Compound  Space group  System  expt.  Theory  Result
MgSeO4  I41/a  -  -  r2SCAN  computed smallest direct gap 3.73 eV
full-Heusler SnTaCo$_{2}$  -  (110)-oriented surface  -  RPBE  energy of oxygen adsorption with the revised Perdew–Burke–Ernzerhof (RPBE) functional -1.19 eV
chalcopyrite CuBSe$_{2}$  -  -  -  the study of doping limits (r2SCAN, against HSE06's band edges)  lowest Fermi level attainable by p-type doping, referenced to the VBM -1.05 eV; n-type doping limit (E$_{CBM}$ − E$_{F}$) 1.83 eV
trigonal Cu$_{2}$ThAs$_{2}$  P$\bar{3}$m1, no. 164  -  -  r2SCAN+rVV10  magnetic moment per atom 0.0 μB per atom
tetragonal bismuth oxyselenide  I4/mmm, no. 139  -  -  r2SCAN+rVV10  magnetic moment per atom 0.0 μB per atom
Rb2Si3B2O10  Fdd2  F on O's site  -  the study of a defect (r2SCAN, against HSE06's band edges)  defect formation energy (DFE) with E$_{F}$ at the center of the band gap, under defect-favoring growth conditions 0.30 eV
elpasolite Cs2LiYCl6  Fm-3m  -  band gap = 7.5 eV (estimate from optical spectroscopy)  HSE06  computed smallest direct gap 6.33 eV
CsInMo2O8  P-3m1  -  -  r2SCAN  calculated density 3.88 g cm⁻³; signed distance to the hull of all other phases (positive above) -22 meV/atom; cohesive energy 5.24 eV per atom
orthorhombic Cu$_{3}$ErCa$_{2}$  Amm2, no. 38  -  -  PBEsol  formation energy per atom -0.1 eV per atom
C15b Ni$_{5}$Hf  -  -  -  r2SCAN  magnetic moment per atom 0.2 μB per atom
WS$_{2}$–MoS$_{2}$ alloy (30% MoS$_{2}$) doped with Ta to 10^20.6 cm⁻³ and grown at 1100 °C at anion share 0.7  -  -  -  VASP (PBEsol with hybrid band edges)  log10 of the hole concentration in cm⁻³ 20.60; solute supersaturation Δμ 0.0160 eV
hexagonal cobalt monoboride  P6$_{3}$/mmc, no. 194  -  CoB (Pnma): band gap = 0 eV (a metal, no gap)  r2SCAN  computed bandgap 0.0 eV